TiPdAl (P-62m) was studied in HSE06, where its DOS within ~0.2 eV of E_F equals 0.451 states/eV per atom.

Within HSE06, Ge2NiPd2Pt (P-4m2, no. 115) is found to have a DOS within ~0.2 eV of E_F of 0.144 states/eV per atom.

Within MACE-MPA-0 (machine-learned potential), NiW2 (Cmmm, no. 65) (remark: without LO-TO splitting) is found to have a top zone-centre optical mode of 197 cm^-1.

AuCu (R-3m, no. 166) was studied in SCAN+rVV10, where its DOS within ~0.2 eV of E_F equals 0.292 states/eV per atom and its average electron speed at the Fermi level equals 11.34 10⁵ m/s.

Cu3InPd2 (P-62m, no. 189) was studied in PBEsol, where its B_0 equals 137 GPa.

Within TASK, Ag2AsCuS4 (I-4, no. 82) is found to have a direction-averaged hole mass m_h (harmonic mean) of 0.418 mₑ.

Within HSE06, Mo9NbW2 (Immm, no. 71) (ε_biax = +1.5% in the (010) plane) (remark: doubtful) is found to have an energy relative to the unstrained structure of 10.07 meV atom⁻¹.

Within LDA, ordered Hf3Te0.5Se1.5 (Amm2, no. 38) (ε_biax = +1% in the (001) plane) is found to have a DOS within ~0.2 eV of E_F of 0.388 states/eV per atom.

Within PBEsol, ordered Ti0.5Hf0.5Si (Pmc2_1, no. 26) is found to have an EPC constant λ of 0.131 and an electronic mean free path ℓ at room temperature of 15.50 nm.

Mg2CoSn (P63/mmc) (+2% uniaxial strain along [11-20], other dimensions held) was studied in r2SCAN, where its DOS within ~0.2 eV of E_F equals 0.585 states/eV per atom, its energy relative to the unstrained structure equals 3.918 meV atom⁻¹ and its longitudinal stress in uniaxial tension (+) or compression (−) equals 3.169 GPa.

Within r2SCAN, A15 Mo3Sn (Pm-3n) is found to have a cell length a of 5.094 Å, a calculated density of 10.22 g/cc, a mean nearest-neighbour distance of 2.622 Å, a minimum first-shell distance around Mo of 2.547 Å and a largest Mo–ligand distance in the first coordination shell of 3.119 Å. Measurements on it find a = 5.094 Å.

ordered Ge0.5Si0.5O2 (Cmmm, no. 65) was studied in PBEsol, where its V/N equals 8.6 Å^3/atom.

IrPt10Rh (I4/mmm, no. 139) (at 4.5 gigapascals) was studied in r2SCAN, where its cell length a equals 3.897 Å, its c lattice constant equals 23.45 Å, its calculated density equals 20.95 g/cc, its mean nearest-neighbour distance equals 2.732 Å, its minimum first-shell distance around Rh equals 2.708 Å and its largest Rh–ligand distance in the first coordination shell equals 2.755 Å.

Within r2SCAN, Ca3MgSc2Ag6 (I4mm) is found to have a formation energy per atom of -0.25 eV/atom.

S3Se2TeZn6 (P3m1, no. 156) (ε_biax = +1.5% in the (0001) plane) was studied in PBEsol, where its computed lowest direct bandgap equals 0.336 eV.

Within PBEsol+SOC, AuZn5 (P-62m, no. 189) (ε_biax = -1% in the (0001) plane) is found to have a DOS within ~0.2 eV of E_F of 0.194 states/eV per atom.

Ga3P4Sr2Tl (Cm, no. 8) was studied in LDA (remark: doubtful: it includes the strain energy of another functional's geometry), where its ΔE_mix vs. R-3m SrGa2P2 and R-3m SrTl2P2 equals 13.16 meV atom⁻¹.

Within PBEsol, GeO6Sn2Sr (Imm2, no. 44) (remark: doubtful: this method may have relaxed the cell to another structure than the given one) is found to have a computed bandgap energy of 1.33 eV.

Ba2SnTe3 (P-3m1, no. 164) was studied in r2SCAN, where its V/N equals 40.2 Å^3/atom.

Within r2SCAN, chalcopyrite Sb2SiZn (+1% biaxial strain in (100), no Poisson relaxation) is found to have a lowest optical phonon frequency at Γ (imaginary shown as negative) of 61.67 cm^-1.

SrZn3 (R-3m, no. 166) was studied in HSE06, where its DOS within ~0.2 eV of E_F equals 0.362 states/eV per atom and its average electron speed at the Fermi level equals 7.960 10⁵ m/s.

Within r2SCAN0, wurtzite indium phosphide (P6_3mc, no. 186) (+1.5% strain along [1-100], no Poisson relaxation) is found to have a computed lowest direct bandgap of 2.335 eV, an energy relative to the unstrained structure of 2.166 meV atom⁻¹ and a longitudinal stress in uniaxial tension (+) or compression (−) of 1.900 GPa. In the lab, InP (P63mc) shows a band gap of 1.42 eV (nanostructure, 300 K, photoluminescence).

ordered Ti0.5Hf0.5Ir (P4/mmm, no. 123) was studied in r2SCAN, where its basal-plane resistivity due to electron-phonon scattering at room temperature equals 24.84 μΩ·cm, its c-axis resistivity due to electron-phonon scattering at room temperature equals 22.41 μΩ·cm, its EPC constant λ equals 0.517 and its electronic mean free path ℓ at room temperature equals 6.756 nm.

Hf2PdGa (Fm-3m) was studied in LDA, where its DOS within ~0.2 eV of E_F equals 1.218 states/eV per atom.